{"compound": "BaCaNb2O6", "space_group": "P4/mmm", "method": "HSE03", "calculated band gap [eV]": 0.00}
{"compound": "Na4FeO3", "space_group": "Cc", "system": "spins alternating (001) planes", "method": "PBEsol", "net moment [μB/atom]": 0.00}
{"compound": "LuScGaN3", "space_group": "I4mm", "method": "PBE", "remark": "doubtful: the gap is so narrow that the bands may be inverted", "hole mass (harmonic mean over directions) [m_e]": 0.300}
{"compound": "strontium ruthenium tin oxide (Sr2RuSnO6)", "space_group": "P4/mmm", "method": "SevenNet-0 (machine-learned potential)", "remark": "without LO-TO splitting", "top optical phonon [cm-1]": 709}
{"compound": "ReWS2Se2", "space_group": "P3m1", "system": "at 1.5 GPa", "method": "PBE+D3(BJ)", "lattice constant a [Å]": 3.170, "lattice constant c [Å]": 12.30, "density [g/cm³]": 9.184, "mean distance to the nearest neighbour [Å]": 2.438, "mean distance from the W site to its 6 nearest neighbours [Å]": 2.464}
{"compound": "strontium scandium niobium oxide (Sr2ScNbO6)", "space_group": "P4/mmm", "method": "PBEsol", "hole mass (harmonic mean over directions) [m_e]": 1.489}
{"compound": "Mg2STe", "space_group": "P3m1", "method": "MACE-MPA-0+D3(BJ) (machine-learned potential)", "remark": "without LO-TO splitting", "top optical phonon [cm-1]": 337}
{"compound": "InGa5N6", "space_group": "Cm", "system": "+1% biaxial strain in the (001) plane, other dimensions held", "method": "PBEsol", "hole mass (harmonic mean over directions) [m_e]": 0.366, "energy relative to the unstrained cell [meV/atom]": 2.846, "mean in-plane stress, positive in tension [GPa]": 3.917}
{"compound": "barium tin oxide (BaSnO3)", "space_group": "Pm-3m", "system": "using the SrSnO3 cell parameters", "method": "GW (G0W0 from PBEsol)", "calculated band gap [eV]": 2.99, "measured": "unstrained BaSnO3 (cubic perovskite, Pm-3m): band gap 2.95 eV (single crystal, optical transmission)"}
{"compound": "AlGa2PAs2", "space_group": "Imm2", "method": "PET-OMat-S (machine-learned potential)", "remark": "without LO-TO splitting", "top optical phonon [cm-1]": 403}
{"compound": "Ga2ScInO6", "space_group": "R3", "system": "-3% biaxial strain in the (0001) plane, other dimensions held", "method": "PET-OMat-S (machine-learned potential)", "energy relative to the unstrained cell [meV/atom]": 30.77, "mean in-plane stress, positive in tension [GPa]": -15.51}
{"compound": "cadmium manganese selenide (CdMnSe2)", "space_group": "I-42d", "method": "SevenNet-0 (machine-learned potential)", "volume [Å³/atom]": 27.8}